Simulation summary

When triclinic Y16BC7S8 (space group P-1, triclinic) is calculated with HSE06, the energy of formation is -1.4 eV per atom.

When the (201) surface of MnGe (space group P213) is calculated with r2SCAN, the surface energy is 1.0 J/m².

When orthorhombic Ga2AlN3 (space group Cmc21, orthorhombic) is calculated with r2SCAN, the calculated band gap is 3.2 eV. In experiments on Ga2AlN3 (alloy, P63mc), the band gap is 4.09 eV (film, photoluminescence peak).

We ran r²SCAN+U on trigonal Ca2VO3 (space group P-3m1, trigonal) and found that its bulk modulus is 137 GPa.

When AgAl3As2Te2 (space group P-4m2) is calculated with r²SCAN+rVV10, the net moment is 0.0 μB per atom.

When the (001) surface of ZrS3 (space group P21/m) is calculated with the study of adsorption in HSE06+D4 (starting from r²SCAN+rVV10's structures), the adsorption energy of CO by HSE06+D4 is -0.12 eV.

We ran r²SCAN+rVV10 on a (10-10)-oriented trigonal MgZn4Te5 surface (space group P3m1, trigonal) and found that its semilocal electron affinity is 3.63 eV and its semilocal ionisation energy is 5.46 eV.

We ran r²SCAN+rVV10 on stannite-type Cu2HgGeTe4 and found that its shear modulus is 22 GPa and its Young's modulus is 59 GPa.

We ran r2SCAN on the (001) surface of FeRh4Si2 (space group Pnma) and found that its work function is 4.6 eV.

We ran r²SCAN+U on a (0001)-oriented hexagonal Zn2Mo3O8 surface (space group P63mc, hexagonal) (remark: may be polar) and found that its surface energy is 1.1 J/m².

When Cs2Pd3S4 (space group Fmmm) is calculated with r²SCAN+rVV10, the energy of formation is -0.9 eV per atom.

When rhombohedral Ti8O13 (space group R-3, rhombohedral) is calculated with r²SCAN+rVV10, the shear modulus is 83 GPa and the Young's modulus is 217 GPa.

When a (211)-oriented orthorhombic TmNiB4 surface (space group Pbam, orthorhombic) is calculated with RPBE (remark: on (211), next to Tm), the barrier to splitting adsorbed H2S in RPBE is 0.09 eV and the transition-state energy for splitting H2S in RPBE is -0.333 eV.

When fergusonite LuNbO4 is calculated with HSE06, the calculated least direct gap is 5.31 eV.

When Li2PO2N (space group Cmc21) is calculated with the study of doping limits (r²SCAN+rVV10, against HSE06's band edges), the n-type doping limit below the conduction-band bottom is 2.81 eV, the p-type doping limit above the valence-band top is 1.54 eV and the lower doping limit is 1.54 eV.

When epsilon1-Cu3Ge (space group Pmmn) is calculated with r²SCAN+rVV10 (remark: 34% if the elements aren't told apart), the share of the equilibrium shape on its main form of face is 24 %.

When FeAsTe (space group P21/c) is calculated with r2SCAN, the energy of formation is -0.1 eV per atom.

We ran RPBE on a (11-21)-oriented trigonal Hf6CO2 surface (space group P-31m, trigonal) (slab: large) and found that its adsorption energy of H by RPBE is -1.06 eV.

When monoclinic CdSiAsP (space group Cc, monoclinic) is calculated with HSE06, the calculated least direct gap is 1.79 eV and the calculated band gap with spin-orbit coupling is 1.77 eV.

When wurtsalt ZnZrN2 (space group P3m1, trigonal) is calculated with G0W0@r²SCAN, the electrons' onset of fast impact ionisation by G0W0 is 6 eV, the lifetime of electrons 15 eV above the conduction bottom by G0W0 is 0.61 fs and the calculated band gap by G0W0, as the ionisation rates use it is 3.15 eV.

We ran HSE06 on tetragonal Ba2CaWO6 (space group I4/m, tetragonal) and found that its calculated band gap is 4.3 eV. Experimentally, Ba2CaWO6 (I4/m) has an optical gap of 3.6 eV (at room temperature, from the onset of optical absorption).

When a (312)-oriented monoclinic Fe5Ni7 surface (space group C2/m, monoclinic) is calculated with BEEF-vdW, on RPBE's structures, the adsorption energy of H by BEEF-vdW is -0.16 eV, the adsorption energy of S by BEEF-vdW is -1.65 eV and the adsorption energy of H less that of S by BEEF-vdW is 1.48 eV.

When tetragonal Zn2SiTe4 (space group I-4, tetragonal) is calculated with HSE06, the net moment is 0.0 μB per atom.

We ran r2SCAN on a neutral sulfur vacancy defect in orthorhombic BaPdS2 (space group Cmcm, orthorhombic) and found that its change of the net moment by a vacancy is 0.00 μB.

We ran QSGW with the vertex on defect chalcopyrite CdAl2Se4 (space group I-4) and found that its band gap by QSGW with the vertex is 3.81 eV and its least direct gap by QSGW with the vertex is 3.81 eV. Experiment gives it a band gap of 3.07 eV (single crystal, 85 K, transmittance and reflectance) and a band gap of 2.95 eV (single crystal, 295 K, transmittance and reflectance).

We ran the study of a defect (r²SCAN, against HSE06's band edges) on Cr on Sn's site in Cd2SnSiP4 (space group I-4) and found that its defect's formation energy in mid-gap, under the growth that favours it is 1.35 eV and its defect's formation energy in mid-gap on its cheapest site, under the growth that favours it is 1.35 eV.

When Mg8Al8SbO8N7 (space group P1) is calculated with r2SCAN, the net moment is 0.0 μB per atom.

We ran r²SCAN+rVV10 on monoclinic AgIn31Te16Se32 (space group Cm, monoclinic) and found that its bulk modulus is 18 GPa.

When La6WO12 (space group R-3) is calculated with r²SCAN+rVV10, the calculated least direct gap is 3.58 eV.

We ran r²SCAN+rVV10, against HSE06's band edges on phosphorus incorporated on the sulfur sublattice in hexagonal KNaS2 (space group P63/mmc, hexagonal) and found that its defect's donor level, below the conduction-band bottom is 2.06 eV, its dopant acceptor level above the valence-band top is 1.73 eV and its defect's deepest level, from the nearer band edge is 0.57 eV.

When orthorhombic Sr3In2P4 (space group Pnnm, orthorhombic) is calculated with r²SCAN+rVV10, the shear modulus is 32 GPa and the Young's modulus is 79 GPa.

When trigonal Nb2CF2 (space group P-3m1, trigonal) is calculated with r2SCAN, the volume is 13 Å³ per atom.